First-principles data

At the r²SCAN+rVV10 level, triclinic Re3Se4Cl in P-1 shows a mh* along the heaviest direction of 1.92 m0, a separation ΔE between the top valence band and the next lower band at the hole band edge of 0.14 eV, a smallest vertical gap to the next band up among states near the conduction band edge of 0.35 eV, a smallest energy separation to the next band among states near the valence band maximum of 0.03 eV, an electron effective mass along the lightest in-plane direction of 1.18 m0 and an in-plane electron mass anisotropy m*_max/m*_min of 1.4. According to DFT (r2SCAN), trigonal potassium zirconium vanadium oxide K2ZrV2O8 in P-3 has a mh* along the heaviest direction of 12.17 m0, a separation ΔE between the top valence band and the next lower band at the hole band edge of 0.19 eV, a smallest vertical gap to the next band up among states near the conduction band edge of 0.00 eV and a smallest energy separation to the next band among states near the valence band maximum of 0.00 eV. According to DFT (r2SCAN), hexagonal lithium manganese copper arsenide Li3MnCuAs2 in P63mc (remark: or more) has a mh* along the heaviest direction of 50 m0. According to DFT (r2SCAN), rhombohedral K3SbS3 in R3m has a mh* along the heaviest direction of 11.36 m0, a separation ΔE between the top valence band and the next lower band at the hole band edge of 0.42 eV, a smallest vertical gap to the next band up among states near the conduction band edge of 0.48 eV, a smallest energy separation to the next band among states near the valence band maximum of 0.16 eV, a splitting between the spin-up and spin-down conduction band minima of 0.00 eV and an energy separation between the VBM and the opposite-spin valence band edge of 0.00 eV. According to DFT (r2SCAN), pyrochlore Y2Ge2O7 in Fd-3m has a mh* along the heaviest direction of 2.58 m0, a separation ΔE between the top valence band and the next lower band at the hole band edge of 0.16 eV, a smallest vertical gap to the next band up among states near the conduction band edge of 1.41 eV, a smallest energy separation to the next band among states near the valence band maximum of 0.00 eV, a splitting between the spin-up and spin-down conduction band minima of 0.00 eV and an energy separation between the VBM and the opposite-spin valence band edge of 0.00 eV. According to DFT (r2SCAN), tetragonal barium manganese antimonide BaMn2Sb2 in I4/mmm has a mh* along the heaviest direction of 1.92 m0, a separation ΔE between the top valence band and the next lower band at the hole band edge of 0.36 eV, a smallest vertical gap to the next band up among states near the conduction band edge of 0.03 eV and a smallest energy separation to the next band among states near the valence band maximum of 0.12 eV. At the DFT (r2SCAN) level, tetragonal CrSBr in P42/mmc shows a mh* along the heaviest direction of 2.66 m0, a separation ΔE between the top valence band and the next lower band at the hole band edge of 0.29 eV, a smallest vertical gap to the next band up among states near the conduction band edge of 0.14 eV and a smallest energy separation to the next band among states near the valence band maximum of 0.19 eV. At the r²SCAN+rVV10 level, tetragonal cesium manganese phosphide CsMnP in P4/nmm (remark: or more) shows a mh* along the heaviest direction of 50 m0. According to r²SCAN+rVV10, orthorhombic Cr2SeSBr2 in Pmm2 has a mh* along the heaviest direction of 8.37 m0, a separation ΔE between the top valence band and the next lower band at the hole band edge of 0.38 eV, a smallest vertical gap to the next band up among states near the conduction band edge of 0.00 eV and a smallest energy separation to the next band among states near the valence band maximum of 0.18 eV. According to DFT (r2SCAN), orthorhombic yttrium copper sulfide YCuS2 in P212121 has a mh* along the heaviest direction of 3.93 m0, a separation ΔE between the top valence band and the next lower band at the hole band edge of 0.14 eV, a smallest vertical gap to the next band up among states near the conduction band edge of 0.21 eV, a smallest energy separation to the next band among states near the valence band maximum of 0.00 eV and a larger of the average electron and hole effective masses of 1.43 m0. At the DFT-PBE level, tetragonal potassium lithium tin telluride KLiSn4Te5 in I-4 shows a mh* along the heaviest direction of 0.43 m0, a density of states effective mass of holes mdh of 1.93 m0, a separation ΔE between the top valence band and the next lower band at the hole band edge of 0.45 eV, a smallest energy separation to the next band among states near the valence band maximum of 0.12 eV and an electron Fermi surface complexity factor of 5.7. According to DFT (r2SCAN), orthorhombic lead tin iodide PbSnI4 in Pmm2 has a mh* along the heaviest direction of 1.08 m0, a separation ΔE between the top valence band and the next lower band at the hole band edge of 0.46 eV, a smallest vertical gap to the next band up among states near the conduction band edge of 0.29 eV, a smallest energy separation to the next band among states near the valence band maximum of 0.40 eV, a splitting between the spin-up and spin-down conduction band minima of 0.00 eV and an energy separation between the VBM and the opposite-spin valence band edge of 0.00 eV. According to r²SCAN+D4, rhombohedral cadmium gallium selenide CdGa2Se4 in R-3m (remark: or more) has a mh* along the heaviest direction of 50 m0. According to DFT (r2SCAN), rhombohedral Ba2HfPoO6 in R-3 has a mh* along the heaviest direction of 0.55 m0, a separation ΔE between the top valence band and the next lower band at the hole band edge of 1.83 eV, a smallest vertical gap to the next band up among states near the conduction band edge of 0.17 eV, a smallest energy separation to the next band among states near the valence band maximum of 1.54 eV, a splitting between the spin-up and spin-down conduction band minima of 0.00 eV and an energy separation between the VBM and the opposite-spin valence band edge of 0.00 eV. At the DFT (r2SCAN) level, rhombohedral sodium lanthanum tin sulfide Na3La3Sn2S8 in R3m shows a mh* along the heaviest direction of 0.30 m0, a separation ΔE between the top valence band and the next lower band at the hole band edge of 1.91 eV, a smallest vertical gap to the next band up among states near the conduction band edge of 0.11 eV, a smallest energy separation to the next band among states near the valence band maximum of 1.78 eV and a heaviest directional mass among electrons and holes of 0.57 m0. According to a calculation of effective masses (r²SCAN on HSE06's structure, without spin-orbit coupling), tetragonal barium strontium titanium oxide BaSrTiO4 in I4mm has a mh* along the heaviest direction of 2.52 m0, a separation ΔE between the top valence band and the next lower band at the hole band edge of 0.54 eV, a smallest vertical gap to the next band up among states near the conduction band edge of 0.83 eV and a smallest energy separation to the next band among states near the valence band maximum of 0.04 eV. At the DFT (r2SCAN) level, rhombohedral thallium indium sulfide TlInS2 in R-3m shows a mh* along the heaviest direction of 1.95 m0, a separation ΔE between the top valence band and the next lower band at the hole band edge of 1.14 eV, a smallest vertical gap to the next band up among states near the conduction band edge of 1.33 eV and a smallest energy separation to the next band among states near the valence band maximum of 0.95 eV. According to r²SCAN+rVV10, monoclinic barium selenide BaSe2 in C2/c has a mh* along the heaviest direction of 7.93 m0, a separation ΔE between the top valence band and the next lower band at the hole band edge of 0.23 eV, a smallest vertical gap to the next band up among states near the conduction band edge of 0.16 eV, a smallest energy separation to the next band among states near the valence band maximum of 0.18 eV, a splitting between the spin-up and spin-down conduction band minima of 0.00 eV and an energy separation between the VBM and the opposite-spin valence band edge of 0.00 eV. According to DFT (r2SCAN), tetragonal tin molybdenum oxide SnMoO4 in I41/a has a mh* along the heaviest direction of 2.56 m0, a separation ΔE between the top valence band and the next lower band at the hole band edge of 0.76 eV, a smallest vertical gap to the next band up among states near the conduction band edge of 0.43 eV and a smallest energy separation to the next band among states near the valence band maximum of 0.34 eV. At the r²SCAN+rVV10 level, MnGeTe2 in I41/amd shows a mh* along the heaviest direction of 1.05 m0, a separation ΔE between the top valence band and the next lower band at the hole band edge of 0.40 eV, a smallest vertical gap to the next band up among states near the conduction band edge of 0.03 eV and a smallest energy separation to the next band among states near the valence band maximum of 0.26 eV. According to DFT (r2SCAN), InNbO3 in R-3 has a mh* along the heaviest direction of 1.54 m0, a density of states effective mass of holes mdh of 0.65 m0, a separation ΔE between the top valence band and the next lower band at the hole band edge of 3.00 eV, a smallest energy separation to the next band among states near the valence band maximum of 2.92 eV and a mean in-plane effective mass of holes mh* of 0.43 m0. According to DFT (r2SCAN), orthorhombic Y2GaSbO7 in Imma has a mh* along the heaviest direction of 4.53 m0, a separation ΔE between the top valence band and the next lower band at the hole band edge of 0.32 eV, a smallest vertical gap to the next band up among states near the conduction band edge of 1.32 eV, a smallest energy separation to the next band among states near the valence band maximum of 0.20 eV, a splitting between the spin-up and spin-down conduction band minima of 0.00 eV and an energy separation between the VBM and the opposite-spin valence band edge of 0.00 eV. In experiments on CdGa2S4 (I-4), the hole mass is 0.59 m_e (single crystal, 10 K, analysis of measured exciton spectra). At the DFT (r2SCAN) level, defect chalcopyrite CdGa2S4 shows a mh* along the heaviest direction of 1.39 m0, a separation ΔE between the top valence band and the next lower band at the hole band edge of 0.02 eV, a minimum direct CB1–CB2 splitting near the CBM of 1.17 eV, a smallest energy separation to the next band among states near the valence band maximum of 0.00 eV, a splitting between the spin-up and spin-down conduction band minima of 0.00 eV and an energy separation between the VBM and the opposite-spin valence band edge of 0.00 eV. At the DFT (r2SCAN) level, NaLiMnSe2 in P3m1 shows a mh* along the heaviest direction of 3.61 m0, a separation ΔE between the top valence band and the next lower band at the hole band edge of 0.24 eV, a smallest vertical gap to the next band up among states near the conduction band edge of 0.05 eV and a smallest energy separation to the next band among states near the valence band maximum of 0.04 eV.